Q: What does DFT (PBEsol) give for orthorhombic AlV (Cmmm)?
A: The formation energy is -0.2 eV/atom.

Task: estimate the r2SCAN+rVV10 result for tetragonal Bi2Ba3O6 (I4/mmm).
Answer: formation energy -2.2 eV/atom

Q: What does DFT (r2SCAN) give for tetragonal Ni12Fe3Ge (P4/mmm)?
A: The formation energy is -0.1 eV/atom.

Task: estimate the r2SCAN+U+rVV10 result for σ-Ni2P2O7 (P21/c).
Answer: formation energy -2.1 eV/atom

Q: What does DFT (r2SCAN) give for triclinic Fe3Mn4 (P1)?
A: The formation energy is 0.2 eV/atom.

Q: What does DFT (PBEsol) give for orthorhombic AlIrY (Pnma)?
A: The formation energy is -0.9 eV/atom.

Q: What does r2SCAN+rVV10 give for La2SnSe5 (Pbam)?
A: The formation energy is -1.7 eV/atom.

Task: estimate the DFT (r2SCAN) result for FeCoSi (Pnma).
Answer: formation energy -0.3 eV/atom

Q: What does DFT (r2SCAN) give for monoclinic Al7Co2Mn2 (C2/m)?
A: The formation energy is -0.3 eV/atom.

Task: estimate the r2SCAN+rVV10 result for tetragonal Ni3Ti5 (P4/mmm).
Answer: formation energy -0.3 eV/atom

In the lab, InTiNi2 (Fm-3m) shows a formation enthalpy of -114 kJ/mol (by high-temperature direct reaction calorimetry).
Q: What does revTPSS give for L21 InTiNi2?
A: The formation energy is -0.4 eV/atom.

Task: estimate the DFT (r2SCAN) result for tetragonal Ir3Ge (I4/mcm).
Answer: formation energy -0.1 eV/atom

Q: What does DFT (r2SCAN) give for tetragonal Ni2LuGe3 (I4/mmm)?
A: The formation energy is -0.5 eV/atom.

Q: What does DFT (r2SCAN) give for orthorhombic TiBi2O5 (Cmc21)?
A: The formation energy is -2.1 eV/atom.

Q: What does DFT (r2SCAN) give for tetragonal ScDySb (P4/nmm)?
A: The formation energy is -1.0 eV/atom.

Task: estimate the DFT (r2SCAN) result for MoPt2-type Pt2W.
Answer: formation energy -0.3 eV/atom

Task: estimate the DFT (r2SCAN) result for monoclinic BaS2 (C2/c).
Answer: formation energy -1.7 eV/atom

Task: estimate the DFT (r2SCAN) result for α-ThSi2-type LaGe2 (I41/amd).
Answer: formation energy -0.7 eV/atom

Task: estimate the r2SCAN+U result for monoclinic KNi3P3O11 (P21/c).
Answer: formation energy -2.2 eV/atom

Q: What does DFT (r2SCAN) give for monoclinic PbBa3Cl8 (Pm)?
A: The formation energy is -2.5 eV/atom.

Task: estimate the DFT (r2SCAN) result for tetragonal NiCoCaSi2 (I-4m2).
Answer: formation energy -0.6 eV/atom

Q: What does hybrid DFT (HSE06) give for stannite Ag2CdGeSe4 (I-42m)?
A: The formation energy is -0.4 eV/atom.

Task: estimate the r2SCAN+rVV10 result for tetragonal Sc4GeSe3 (I4/mmm).
Answer: formation energy -1.7 eV/atom

Task: estimate the r2SCAN+rVV10 result for rhombohedral ordered PbTe0.5S0.5 (R-3m).
Answer: formation energy -0.6 eV/atom

Measurements on SiSe2 (Ibam) find a formation enthalpy of -180 kJ/mol, or -0.61 eV/atom (298 K, thermochemical tables).
Task: estimate the rev-vdW-DF2 result for orthorhombic SiSe2.
Answer: formation energy -0.4 eV/atom

Task: estimate the DFT (r2SCAN) result for tetragonal Pt5Fe4 (I4/mmm).
Answer: formation energy -0.2 eV/atom

Task: estimate the DFT (r2SCAN) result for ThCrB4 (Pbam).
Answer: formation energy -0.6 eV/atom

Q: What does DFT (r2SCAN) give for tetragonal HfMgLi2O4 (I-4m2)?
A: The formation energy is -3.0 eV/atom.

Task: estimate the DFT (r2SCAN) result for Ca2Au4Ga3 (C2/m).
Answer: formation energy -0.6 eV/atom

Q: What does DFT (r2SCAN) give for orthorhombic CoSc3C4 (Immm)?
A: The formation energy is -0.5 eV/atom.

Q: What does DFT (r2SCAN) give for monoclinic Sr5BaO6 (C2/m)?
A: The formation energy is -2.9 eV/atom.

Task: estimate the DFT (r2SCAN) result for tetragonal Pt2MnTi (P4/mmm).
Answer: formation energy -0.9 eV/atom